First-principles data

CaTe in Pm-3m, at 0.5 GPa; r2SCAN50; computed bandgap energy: 2.5 eV; vs measured: CaTe (Fm-3m) at ambient pressure: optical gap = 4.1 eV